DFT results

wurtzite AlAs [P6_3mc], lattice fixed to that of GaAs by PBE -> hole effective mass (harmonic mean over directions) 0.293 m_e
anti-ThCr2Si2-type Er2BiO2, at 4 gigapascals by rSCAN -> total magnetic moment per atom 1.15 μB/atom
Sb3N5 [Cmcm], -1.2% uniaxial strain parallel to [001] by PET-OMat-S (machine-learned potential) -> V/N 14.0 Å³/atom
B1 PbSe by rev-vdW-DF2 -> ν_H 0.260, aggregate compressional wave velocity V_P 3.306 km s⁻¹, aggregate shear-wave velocity V_S 1.882 km s⁻¹, Debye temperature from elastic wave velocities 201.9 K [measured: Poisson's ratio = 0.28, longitudinal speed of sound = 3200 m/s (300 K, ultrasonic pulse-echo), transverse speed of sound = 1760 m/s, or 1.76 km/s (NaCl type), Debye temperature = 138 K (cubic, single crystal)]
ordered WS1.75Se0.25 [Pm] by PBE+D3(BJ) -> calculated bandgap energy 0.84 eV
Ga3SbSe6, atomically thin sheet by LDA -> average nearest-neighbor distance 2.450 Å, vertical distance between the top and bottom atoms 6.587 Å, lattice constant a 3.823 Å, b 6.665 Å, avg. NN distance at the Ga site (6 neighbors) 2.789 Å
Ge [Ia-3], at 3 GPa by PBEsol -> V/N 20.1 Å³/atom [measured: Ge (Fd-3m) at ambient pressure: volume = 22.63 Å³/atom (298 K, diffraction)]
ScPb2BiO6 [Amm2] by HSE06 -> calculated bandgap energy 0.62 eV
GeSn2N4 [Pm] by HSE06@PBE -> calculated E_g^dir 1.686 eV
Li2NbBiO6 [R-3], +1.5% biaxial strain parallel to (0001) by SCAN -> CBM effective mass 0.65 m_e
rock-salt SnSb [Fm-3m] by PBEsol (remark: without LO-TO splitting) -> highest optical phonon frequency at Γ 83 cm^-1
Cs4SeS4 [P-43m], +3% biaxial strain in the (111) plane by PET-MAD-S 1.6 (machine-learned potential) -> V/N 39.0 Å³/atom